Calculated properties

formula  space group  system  functional  remark  result  experimental value
Ti3Nb2Ge3  C2/m  -  r2SCAN  -  total magnetic moment per atom 0.00 μ_B/atom  -
Ga3InAs4 at +1% strain  -  -  PBEsol  -  excess energy over the binary phases 17.3 meV atom⁻¹  -
AgS (111) surface  Fm-3m  -  r2SCAN  perhaps lowered by a distortion  surface energy per unit area 0.49 J m-2  -
HgZr2H2  I4/mmm  -  r2SCAN+rVV10  -  calculated electronic band gap 0.00 eV  -
NV defect (q = −1) in 3C-SiC with Sn in three back positions and strain components of +0.8%, +0.8% and 0%  -  -  VASP (PBE)  -  spin-Hamiltonian parameter D 1447 MHz; ¹³C isotropic hyperfine constant a at the C1 site 55.2 MHz; anisotropic hyperfine constant b of ¹³C at C1 21.2 MHz  -
TiN/1.2 nm HfO2/0.4 nm SiO2 gate stack whose O layer contains 2 C and 1 N  -  -  PBEsol interface lineup with HSE06 oxide band edges  -  gate effective work function 4.47 eV  -
In2CdTe2O10  P42/mnm  -  HSE06+D3  -  total magnetic moment per atom 0.00 μ_B/atom  -
MgB2H2F6  P-3  gap: HSE06, wavelength: 589, thickness: 500  r2SCAN with independent particles and HSE06's gap, at 589 nm  -  refractive index n at 589 nm (below the direct band gap) 1.35; birefringence Δn at 589 nm for a photon energy below the direct gap 0.005  -
RbNaZnO2  C2/c  interstitial H  the study of a defect in DD-RSH-CAM (on r2SCAN's structures)  -  DD-RSH-CAM acceptor ionisation energy of the defect, measured from the valence band edge 4.56 eV; DD-RSH-CAM energy separation between the deepest defect level and the nearer of the VBM and CBM 0.86 eV; E_C − E_D of interstitial hydrogen (DD-RSH-CAM) 0.86 eV  -
Ag5CuPd2  P4/mmm  -  r2SCAN  -  incompressibility 123 GPa  -
lithium thioantimonate  P-43m  -  HSE06  -  calculated electronic band gap 3.77 eV  -
MoS2 doped with phosphorus (10^18.5 cm⁻³) and oxygen (10^16.6 cm⁻³) and annealed at 600 °C following growth at 1100 °C in 10^−4 bar of hydrogen with anion share 1  -  -  Ours   (r2SCAN)  hydrogen from H2 or its compound with the anion, whichever gives it the lower chemical potential  common logarithm of the number of holes per cubic centimeter 17.95; acceptor level measured from the valence-band edge 0.109 eV; compensating charge density (log10 of the value in cm⁻³) 15.24; μ − μ_sat 1.11 eV  -
Zr3Al  Pm-3m  -  r2SCAN+rVV10  -  formation energy from the elements -0.31 eV per atom  -
Rh2RbAs2  I4/mmm  -  r2SCAN+rVV10  -  ρ 6.63 g/cm³; cohesive energy E_c 4.41 eV per atom; D(E_F) 0.29 per eV per atom  -
CuMoO4-III  P-1  -  r2SCAN  -  total magnetic moment per atom 0.00 μ_B/atom  -
CaAuSb  P63mc  -  r2SCAN+rVV10  -  average volume per atom 24.4 Å^3/atom  CaAuSb (P63/mmc): volume = 23.85 Å³/atom (diffraction)
Si: silicon with 3 N added, in charge state −1, structure e32ec5  -  -  r2SCAN  -  net change in energy since the start -5.48 eV  -
Al2Ta4Ti2C5  R-3m  -  r2SCAN  -  formation energy from the elements -0.71 eV per atom  -
Cs2HF2I  P4/mbm  -  HSE06  -  calculated electronic band gap 5.11 eV  -
RhOsLa2Ge2  P-4m2  -  r2SCAN  -  total magnetic moment per atom 0.00 μ_B/atom  -
CdGeI  P-3m1  -  r2SCAN+D4  -  ρ 5.45 g/cm³; E_hull (compound itself excluded from the hull) 61 meV atom⁻¹  -
BiIn2Ni2  P-3m1  -  r2SCAN  -  formation energy from the elements -0.12 eV per atom  -
Pd/Pd(100) at 390 K and 0.001 ML/s  -  -  PBE barriers and bonds in kinetic Monte Carlo  -  log10 island density (cm^-2) 12.09; uncovered seed fraction at 1 ML 9.69 %  -
Li2Sr3Rh7  R-3m  (01-12) surface  r2SCAN  -  surface energy per unit area 1.22 J m-2  -
SiC: 4H-SiC with 1 N added, and 1 C and 1 Si removed, in charge state −1, structure 847cdf  -  -  Ours   (PBEsol)  -  net change in energy since the start -1.80 eV  -
mercury indium selenide  I-42m  -  r2SCAN  -  ρ 6.08 g/cm³; E_hull (compound itself excluded from the hull) -27 meV atom⁻¹; cohesive energy E_c 2.79 eV per atom  HgIn2Se4 (defect chalcopyrite, I-4): density = 6.3 g/cm³
GaAs, doped with 10^20 cm⁻³ Zn, grown at 900 °C with anion share 0.6  -  -  VASP (PBEsol with hybrid band edges)  -  common logarithm of the number of holes per cubic centimeter 19.98; log10 of the solid solubility limit in atoms/cm³ 20.26; μ − μ_sat -0.0969 eV  -
C15 Mg2La  -  -  r2SCAN  -  total magnetic moment per atom 0.00 μ_B/atom  -
lanthanum oxybromide  P4/nmm  -  r2SCAN+rVV10  -  calculated electronic band gap 4.18 eV  band gap = 5.35 eV (powder, diffuse reflectance)
GaMgLa (11-20) surface  P-62m  -  r2SCAN+rVV10  -  surface energy per unit area 1.17 J m-2  -
Ti3As2S6  R-3m  -  r2SCAN  -  formation energy from the elements -1.22 eV per atom  -
NiIrGaGe  R3  -  r2SCAN  -  ρ 12.01 g/cm³; E_hull (compound itself excluded from the hull) 60 meV atom⁻¹; cohesive energy E_c 4.95 eV per atom; D(E_F) 0.17 per eV per atom  -